| formula | symmetry | experiment | method | remark | result |
|---|---|---|---|---|---|
| CoNi23Ga12Sb12 | C2/m | - | r2SCAN+rVV10 | the magnetic order is undecided | largest atomic moment 0.62 μB; magnetisation 0.01 T; size of the spin polarisation at Fermi level 2 %; lead of parallel spins over the best other order 0.0 meV per magnetic atom |
| UTaC2 | Pnma | - | r2SCAN meta-GGA | - | largest atomic moment 1.06 μB; magnetisation 0.00 T; size of the spin polarisation at Fermi level 0.00 %; lead of parallel spins over the best other order -15 meV per magnetic atom |
| Sr3La2Co4FeO15 | R3m | - | r2SCAN meta-GGA | - | largest atomic moment 3.36 μB; magnetisation 0.51 T; size of the spin polarisation at Fermi level 27 %; lead of parallel spins over the best other order 30 meV per magnetic atom |
| Ti5Ta2Si2N10 | R-3m | - | r2SCAN meta-GGA | the magnetic order is undecided | largest atomic moment 0.12 μB; magnetisation 0.02 T; size of the spin polarisation at Fermi level 10 %; lead of parallel spins over the best other order 0.0 meV per magnetic atom |
| HfVO5 | P2/c | - | r2SCAN+U | the magnetic order is undecided | largest atomic moment 0.73 μB; magnetisation 0.00 T; lead of parallel spins over the best other order -1 meV per magnetic atom |
| BaLa2O2 | I4/mmm | - | r2SCAN+rVV10 | - | largest atomic moment 0.25 μB; magnetisation 0.00 T; size of the spin polarisation at Fermi level 0.00 %; lead of parallel spins over the best other order -7 meV per magnetic atom |
| MnTi3O6 | R3 | - | r2SCAN meta-GGA | - | largest atomic moment 3.97 μB; magnetisation 0.33 T; size of the spin polarisation at Fermi level 100 %; lead of parallel spins over the best other order 48 meV per magnetic atom |
| Mn2Fe3Si5 | P4/mnc | - | r2SCAN meta-GGA | the magnetic order is undecided | largest atomic moment 3.26 μB; magnetisation 0.09 T; size of the spin polarisation at Fermi level 7 %; lead of parallel spins over the best other order -25 meV per magnetic atom |
| PaTe3 | P21/m | - | r2SCAN+rVV10 | the magnetic order is undecided | largest atomic moment 0.57 μB; magnetisation 0.00 T; size of the spin polarisation at Fermi level 0.00 %; lead of parallel spins over the best other order -1 meV per magnetic atom |
| CoNi8Cu6 | P-3m1 | - | r2SCAN meta-GGA | the magnetic order is undecided | largest atomic moment 2.00 μB; magnetisation 0.54 T; size of the spin polarisation at Fermi level 62 %; lead of parallel spins over the best other order 0.0 meV per magnetic atom |
| W7N8 | Ama2 | - | r2SCAN meta-GGA | - | largest atomic moment 0.45 μB; magnetisation 0.00 T; size of the spin polarisation at Fermi level 0.00 %; lead of parallel spins over the best other order -99 meV per magnetic atom |
| Be2FeAl3O8 | P21/m | - | r2SCAN+U | - | largest atomic moment 4.00 μB; magnetisation 0.00 T; lead of parallel spins over the best other order -10 meV per magnetic atom |
| NiTa2O6 (nickel tantalate) | P321 | NiTa2O6 (P42/mnm): ordered moment = 1.93 μB (for Ni, at 2 K, by neutron diffraction, on a powder) | r2SCAN+U | the magnetic order is undecided | largest atomic moment 1.69 μB; magnetisation 0.08 T; lead of parallel spins over the best other order -1 meV per magnetic atom |
| YCoC | P42/mmc | - | r2SCAN meta-GGA | - | largest atomic moment 1.34 μB; magnetisation 0.00 T; size of the spin polarisation at Fermi level 0.00 %; lead of parallel spins over the best other order -70 meV per magnetic atom |
| Mg2Ru4Al3 | I4/mmm | - | r2SCAN meta-GGA | - | largest atomic moment 0.42 μB; magnetisation 0.00 T; size of the spin polarisation at Fermi level 0.00 %; lead of parallel spins over the best other order -6 meV per magnetic atom |
| Mn5Bi | P4/nmm | - | r2SCAN meta-GGA | the magnetic order is undecided | largest atomic moment 3.94 μB; magnetisation 0.00 T; size of the spin polarisation at Fermi level 0.00 %; lead of parallel spins over the best other order -240 meV per magnetic atom |
| Ce4Tc7Ge6 | Im-3m | - | r2SCAN meta-GGA | - | largest atomic moment 0.32 μB; magnetisation 0.10 T; size of the spin polarisation at Fermi level 24 %; lead of parallel spins over the best other order 7.6 meV per magnetic atom |
| LaBiMnO6 | P-31c | - | r2SCAN meta-GGA | - | largest atomic moment 2.49 μB; magnetisation 0.00 T; lead of parallel spins over the best other order -9 meV per magnetic atom |
| KNi2CoO4 | Cmmm | - | r2SCAN+U+rVV10 | - | largest atomic moment 1.67 μB; magnetisation 0.00 T; lead of parallel spins over the best other order -82 meV per magnetic atom |
| Fe2Sb | P4/nmm | - | r2SCAN meta-GGA | - | largest atomic moment 2.87 μB; magnetisation 0.00 T; size of the spin polarisation at Fermi level 0.00 %; lead of parallel spins over the best other order -17 meV per magnetic atom |
| Ti2ZnSb3 | R3m | - | r2SCAN meta-GGA | - | largest atomic moment 0.45 μB; magnetisation 0.00 T; size of the spin polarisation at Fermi level 0.00 %; lead of parallel spins over the best other order -7 meV per magnetic atom |
| Ta2Co3Rh3 | Im-3m | - | r2SCAN meta-GGA | - | largest atomic moment 1.41 μB; magnetisation 0.36 T; size of the spin polarisation at Fermi level 46 %; lead of parallel spins over the best other order 6 meV per magnetic atom |
| NiCo2Te6 | C2/m | - | r2SCAN meta-GGA | the magnetic order is undecided | largest atomic moment 0.39 μB; magnetisation 0.04 T; size of the spin polarisation at Fermi level 19 %; lead of parallel spins over the best other order 3 meV per magnetic atom |
| LaMgGe | P4/nmm | - | r2SCAN meta-GGA | - | largest atomic moment 0.30 μB; magnetisation 0.13 T; size of the spin polarisation at Fermi level 14 %; lead of parallel spins over the best other order 29.9 meV per magnetic atom |
| Y2WMoO6 | P21/c | - | r2SCAN+U | - | largest atomic moment 1.66 μB; magnetisation 0.00 T; lead of parallel spins over the best other order -74 meV per magnetic atom |
| Mn3ScN4 | Pm-3m | - | r2SCAN meta-GGA | - | largest atomic moment 3.46 μB; magnetisation 0.58 T; size of the spin polarisation at Fermi level 15 %; lead of parallel spins over the best other order -63 meV per magnetic atom |
| Mg13Mn17O48 | P-1 | - | r2SCAN+U | - | largest atomic moment 2.60 μB; magnetisation 0.69 T; lead of parallel spins over the best other order 2 meV per magnetic atom |
| Rb2VSe3 | Fmmm | - | r2SCAN+rVV10 | - | largest atomic moment 0.51 μB; magnetisation 0.00 T; lead of parallel spins over the best other order -115 meV per magnetic atom |
| Ba6Cr5VO24 | P21/m | - | r2SCAN+U | the magnetic order is undecided | largest atomic moment 0.61 μB; magnetisation 0.02 T; lead of parallel spins over the best other order 0.0 meV per magnetic atom |
| LiCa7Te8F48 | I4mm | - | r2SCAN meta-GGA | the magnetic order is undecided | largest atomic moment 0.16 μB; magnetisation 0.01 T; lead of parallel spins over the best other order 0.0 meV per magnetic atom |
| NiPt4Cu | P3m1 | - | r2SCAN meta-GGA | - | largest atomic moment 1.10 μB; magnetisation 0.21 T; size of the spin polarisation at Fermi level 16 %; lead of parallel spins over the best other order 5 meV per magnetic atom |
| NiTi7V7O24(PO4) | P1 | - | HSE06 hybrid DFT | the magnetic order is undecided | largest atomic moment 1.70 μB; magnetisation 0.09 T; lead of parallel spins over the best other order -3 meV per magnetic atom |